DFT results

hexagonal ZnS, at 4 GPa by PET-MAD-S 1.6+D3(BJ) (machine-learned potential) -> V/N 18.4 Å³/atom; vs lab value: ZnS (P63mc) at ambient pressure: volume 19.81 Å³/atom (diffraction)
fcc Ca by PET-OMAD-S (machine-learned potential) -> V/N 40.5 Å³/atom; vs lab value: volume 43.93 Å³/atom (298 K, diffraction)